First-principles data

formula	space group	case	theory	remark	result	experimental value
monoclinic Ag$_4$Cu$_2$Ni$_3$	Cm, monoclinic	-	PET-OMat-S (machine-learned potential)	-	incompressibility 122 GPa	-
tetragonal Mg$_3$La$_4$Ag	P4/mmm, tetragonal	neutral antisite lanthanum on the magnesium sublattice (14-fold site), 32-atom cell	optPBE-vdW	-	DOS within ~0.4 eV of E$_F$ 1.124 states/eV per atom	-
monoclinic Ni$_3$Se$_4$O$_{10}$Cl$_2$	C2/m, monoclinic	-	MACE-MPA-0 (machine-learned potential)	not the ground state	G$_{Hill}$ 25.69 GPa; aggregate Young's modulus Y (VRH) 64.31 GPa; ν$_H$ 0.252	-
Th3P4-type La$_3$S$_4$	-	-	vdW-DF2	doubtful: the average over energy may be far from the value at the Fermi level itself, and can even change the other way	DOS within ~0.4 eV of E$_F$ 0.755 states/eV per atom	-
tetragonal La$_2$Pd$_4$Zn$_3$In	P$\bar{4}$m2, tetragonal	neutral vacancy on the palladium sublattice (site 2 of 3), 30-atom cell, from the pure elements	r2SCAN+SOC	doubtful: it includes the strain energy of another functional's geometry	E$_{form}$ 1.29 eV	-
rhombohedral Y$_3$Pd$_2$	R$\bar{3}$, rhombohedral	zirconium substituting for yttrium (10-fold site), 1 in 18	SG4	doubtful: it includes the strain energy of another functional's geometry	ΔE$_{sub}$ 0.60 eV	-
rhombohedral RbEuO$_2$	R$\bar{3}$m, rhombohedral	neutral europium interstitial, 28-atom cell	DFT (PBEsol)	-	DOS within ~0.4 eV of E$_F$ 1.595 states/eV per atom; spin polarization around the Fermi energy 100 %; cell spin magnetic moment 51 μ_B; highest spin moment of any atom 6.394 μ_B	-
monoclinic K$_2$MoO$_2$S$_2$	C2/c, monoclinic	(001)-oriented surface, 12.3 Å film	WC	-	VBM depth below vacuum 5.69 eV	-
CuInSnTe4	I-4	-	hybrid DFT (HSE06)	-	a-axis lattice constant 6.135 Å; c-axis lattice parameter 12.35 Å; density ρ 5.768 g/cm^3; mean distance to the closest neighbouring atom 2.678 Å; average distance from Te to its 3 nearest neighbors 2.740 Å	-
monoclinic Ga$_2$AlP$_3$	Cc, monoclinic	(010)-oriented surface, 5.8 Å film	HSEsol	-	theoretical bandgap 1.12 eV	-
monoclinic RuAsSe	P2$_1$, monoclinic	-	DFT (r2SCAN)	-	heat of formation -0.52 eV/atom	-
monoclinic Sr$_2$Au$_2$Sb	C2/m, monoclinic	-	DFT (r2SCAN)	-	DOS within ~0.4 eV of E$_F$ 0.422 states/eV per atom	-
NbReS4	P-1	Ta substituting for Nb, 1 in 6	r2SCAN+D3(BJ)	doubtful: the cells may differ in a second way, such as a distortion that only some of them made, so their differences needn't come from the stated change	a-axis lattice constant 6.386 Å; b lattice parameter 6.582 Å; c-axis lattice parameter 6.586 Å; lattice volume change on a per-atom basis 0.177 %	-
monoclinic ScPb$_2$BiO$_6$	P2$_1$/c, monoclinic	(010)-oriented surface, 5.8 Å film	r2SCAN+rVV10	-	VBM depth below vacuum 5.47 eV	-
Cd3ZnO4	Cmmm	-	B3PW91	-	theoretical bandgap 1.22 eV	Cd3ZnO4 (alloy, Fm-3m): optical gap 2.8 eV
tetragonal SrCu$_2$SiS$_4$	I$\bar{4}$2m, tetragonal	bismuth substituting for silicon, 1 in 4	MS1	doubtful: it includes the strain energy of another functional's geometry	ΔE$_{sub}$ 3.23 eV	-
orthorhombic CoGa$_2$	Cmcm, orthorhombic	(001)-oriented surface, 6.9 Å film	hybrid DFT (HSE06)	-	theoretical bandgap 0.00 eV	-
H2FePO5	C2/c	Ni substituting for Fe, 1 in 4	DFT (r2SCAN)	not the ground state; doubtful: the cell isn't fully relaxed	ΔE$_{sub}$ 1.78 eV	-
trigonal SrMgPt$_2$Si$_2$	P$\bar{3}$m1, trigonal	-	DFT (r2SCAN)	-	a-axis lattice constant 4.237 Å; c-axis lattice parameter 7.421 Å; density ρ 8.037 g/cm^3; mean distance to the closest neighbouring atom 2.656 Å; smallest interatomic separation 2.447 Å	-
YZnRhGe2	I-4m2	-	DFT (PBEsol)	-	DOS within ~0.2 eV of E$_F$ 0.386 states/eV per atom	-
rhombohedral SnGe$_2$Si$_3$N$_8$	R3m, rhombohedral	neutral antisite germanium on the silicon sublattice, 28-atom cell, from the pure elements	mBEEF	doubtful: it includes the strain energy of another functional's geometry	E$_{form}$ 2.57 eV	-
(100)-oriented BaGePdSi2 surface	I4mm	8.8 Å film	HSE12s	-	theoretical bandgap 0.00 eV	-
rhombohedral Li$_2$YO$_6$I	R$\bar{3}$, rhombohedral	tellurium substituting for iodine, 1 in 4	hybrid DFT (HSE06)	-	theoretical largest eigenvalue gap in the neighborhood of the Fermi level 3.847 eV; theoretical energy of the lowest unoccupied state relative to the highest occupied state 0.489 eV; cell spin magnetic moment 1 μ_B; highest spin moment of any atom 0.146 μ_B	-
tetragonal LaMnRuP$_2$	I$\bar{4}$m2, tetragonal	(100)-oriented surface, 6.0 Å film	hybrid DFT (HSE06)	-	DOS within ~0.2 eV of E$_F$ 0.351 states/eV per atom; spin polarization around the Fermi energy 19.96 %; highest spin moment of any atom 3.632 μ_B	-